DFT results

Within DFT (PBE), W2IrB2 (space group Immm) is found to have a total magnetic moment per atom of 0.0 Bohr magnetons per atom. orthorhombic EuMgSi (space group No. 62) was studied in DFT (PBE), where its total magnetic moment per atom equals 2.3 Bohr magnetons per atom. As measured, it has a saturation moment per atom of 2.3 μB (powder, 3 K, vibrating sample magnetometry). cubic Zr6Cd2O (space group No. 225) was studied in r2SCAN meta-GGA, where its total magnetic moment per atom equals 0.2 Bohr magnetons per atom. CoMn(CN)3 (space group P-1) was studied in r2SCAN meta-GGA, where its total magnetic moment per atom equals 0.1 Bohr magnetons per atom. Within r2SCAN+rVV10, monoclinic Co2F6·3H2O (space group No. 8) is found to have a total magnetic moment per atom of 0.0 Bohr magnetons per atom. tetragonal Ra2LaTaO6 (space group No. 87) was studied in HSE06 hybrid DFT, where its total magnetic moment per atom equals 0.0 Bohr magnetons per atom. Within r2SCAN meta-GGA, RbPt2Ge2 (space group I4/mmm) is found to have a total magnetic moment per atom of 0.0 Bohr magnetons per atom. monoclinic LiYS2 (space group No. 8) was studied in r2SCAN meta-GGA, where its total magnetic moment per atom equals 0.0 Bohr magnetons per atom. Within r2SCAN+U, rhombohedral Sr3LaFe4O12 (space group No. 167) is found to have a total magnetic moment per atom of 0.8 Bohr magnetons per atom. tetragonal Rb2TcOBr4 (space group No. 123) was studied in r2SCAN+rVV10, where its total magnetic moment per atom equals 0.0 Bohr magnetons per atom. hexagonal Co7Be3B8 (space group No. 191) was studied in r2SCAN meta-GGA, where its total magnetic moment per atom equals 0.0 Bohr magnetons per atom. BaGd2PdO5 (space group P4/mbm) was studied in DFT (PBE), where its total magnetic moment per atom equals 0.0 Bohr magnetons per atom. rhombohedral Na2UTiO6 (space group No. 148) was studied in r2SCAN meta-GGA, where its total magnetic moment per atom equals 0.0 Bohr magnetons per atom. Within r2SCAN meta-GGA, tetragonal PtAl2Te4 (space group No. 87) is found to have a total magnetic moment per atom of 0.0 Bohr magnetons per atom. Within r2SCAN meta-GGA, half-Heusler HfPdSn is found to have a total magnetic moment per atom of 0.0 Bohr magnetons per atom. Within r2SCAN meta-GGA, rhombohedral NaVF3 (space group No. 161) is found to have a total magnetic moment per atom of 0.0 Bohr magnetons per atom. Within r2SCAN meta-GGA, monoclinic ThCN (space group No. 12) is found to have a total magnetic moment per atom of 0.0 Bohr magnetons per atom. Within r2SCAN+U, orthorhombic MnVSiO4 (space group No. 74) is found to have a total magnetic moment per atom of 0.0 Bohr magnetons per atom. Within HSE06 hybrid DFT, K2GeSe3 (space group P-1) is found to have a total magnetic moment per atom of 0.0 Bohr magnetons per atom. Within DFT (PBE), rhombohedral La2Co2As (space group No. 166) is found to have a total magnetic moment per atom of 0.0 Bohr magnetons per atom. Nb4NiP (space group P4/mcc) was studied in r2SCAN meta-GGA, where its total magnetic moment per atom equals 0.0 Bohr magnetons per atom. Within HSE06 hybrid DFT, trigonal Li2MnO2 (space group No. 164) is found to have a total magnetic moment per atom of 0.0 Bohr magnetons per atom. cubic GaTi4S8 (space group No. 216) was studied in DFT (PBE), where its total magnetic moment per atom equals 0.0 Bohr magnetons per atom. Within r2SCAN+rVV10, monoclinic K2H2S3O11 (space group No. 5) is found to have a total magnetic moment per atom of 0.0 Bohr magnetons per atom.